Simulation summary

In experiments on unstrained MgTa2O6 (P42/mnm), the volume is 11.38 Å³/atom (diffraction). According to PET-MAD-S 1.6 (machine-learned potential), trirutile MgTa₂O₆ (uniaxial strain ∥ [001]: +3.6%) has a mean atomic volume of 12 Å³/atom. At the DFT-PBEsol level, MnFe₂Ni₉ (P3̄m1) shows a mean atomic volume of 11 Å³/atom. In experiments on FeAl (Pm-3m), the volume is 12.32 Å³/atom (diffraction). At the MEAM (force field) level, CsCl-type FeAl shows a mean atomic volume of 12 Å³/atom. At the PET-OMAD-S (machine-learned potential) level, Au₂SiP₂ (Cmcm) shows a mean atomic volume of 19 Å³/atom. At the PET-OMAD-S (machine-learned potential) level, NbTiMo2Si8 (Pm) shows a mean atomic volume of 14 Å³/atom. According to PET-OMAD-S (machine-learned potential), BaAu₄P₂ (R3̄m) has a mean atomic volume of 20 Å³/atom. According to PET-OMAD-S (machine-learned potential), Zn2SSe (F-43m) has a mean atomic volume of 21 Å³/atom. Experiment gives PbFCl (P4/nmm) a volume of 20.40 Å³/atom (diffraction). At the DFT-PBEsol level, matlockite (PbFCl) (P4/nmm) shows a mean atomic volume of 20 Å³/atom. At the Stillinger-Weber (force field) level, ordered Cd₀.₅Hg₀.₅Te (P3m1) (uniaxial strain ∥ [112̄0]: -3%) shows a mean atomic volume of 33 Å³/atom. At the DFT (LDA) level, Pb2ZrTiO6 (Pmm2) shows a mean atomic volume of 13 Å³/atom. According to DFT-r2SCAN, AlB2N3 (Cm) (+2% uniaxial strain along [001]) has a mean atomic volume of 9 Å³/atom. At the DFT-PBE level, Y₂PtZn (P4/mmm) (+0.5% isotropic strain within the (001) plane) shows a mean atomic volume of 22 Å³/atom.